Calculated properties

crystal & space group & system & theory & result & experiment \\
\hline
nitratine (sodium nitrate) & - & - & DFT-PBEsol & static dielectric constant κ 5.4 & static permittivity 6.85 (powder, 292 K, radio-frequency dielectric measurement) \\
yttrium monobromide & P-3m1 & at the lattice parameters of YI & DFT (r2SCAN) & density of electronic states g(E) within roughly 0.2 eV on either side of the Fermi level 1.499 states/eV per atom; average Fermi velocity 1.775 10⁵ m/s & - \\
W$_3$FeB$_8$ & P3m1 & - & DFT-PBE & E$_{form}$ -0.31 eV atom⁻¹ & - \\
Zn$_2$In$_2$O$_5$ & P6$_3$/mmc & - & DFT-PBE & a 3.477 Å; cell parameter along the c axis 23.17 Å; D$_{calc}$ 6.030 g cm⁻³; mean nearest-neighbor separation 2.043 Å & a = 3.376, c = 23.15 Å ((1,2)-type) \\